According to DFT (PBE), spinel Sn3N4 (#227) has a net moment of 0.0 μB/atom.
At the r2SCAN meta-GGA level, KPd2Tl (#194) shows a net moment of 0.0 μB/atom.
At the r2SCAN meta-GGA level, LaGdAu (#62) shows a net moment of 0.0 μB/atom.
According to DFT (PBE), NaCrSe2 (#227) has a net moment of 0.8 μB/atom. When NaCrSe2 (R-3m) is measured, the saturation moment per atom is 0.75 μB (single crystal, in a saturating field, 2 K, SQUID magnetometry).
At the HSEsol level, KSc2InS4 (P2/m) shows a net moment of 0.0 μB/atom.
At the DFT (PBE) level, Ni2SiSe (#187) shows a net moment of 0.0 μB/atom.
According to r2SCAN meta-GGA, Li2PrPb6 (#139) (remark: 4f moments left out) has a net moment of 0.0 μB/atom.
According to r²SCAN+U, Ba2La2Co4O11 (#47) has a net moment of 0.0 μB/atom.
At the r2SCAN meta-GGA level, CeMg2C2 (P-3m1) shows a net moment of 0.0 μB/atom.
At the r²SCAN+U level, Na4FeAu3O8 (C2/m) shows a net moment of 0.0 μB/atom.
At the r2SCAN meta-GGA level, La6Pb2CN (Fm-3m) shows a net moment of 0.0 μB/atom.
At the r2SCAN meta-GGA level, Sr14(O2)15 (#2) shows a net moment of 0.0 μB/atom.
According to DFT (PBE), Li8Cu3Sb4 (#215) has a net moment of 0.0 μB/atom.
At the DFT (PBE) level, V7Ir9 (#139) shows a net moment of 0.1 μB/atom.
At the r²SCAN+rVV10 level, SnAsTe (#164) shows a net moment of 0.0 μB/atom.
According to r²SCAN+U, LiCrF5 (#14) (remark: the magnetic order is undecided) has a net moment of 0.3 μB/atom.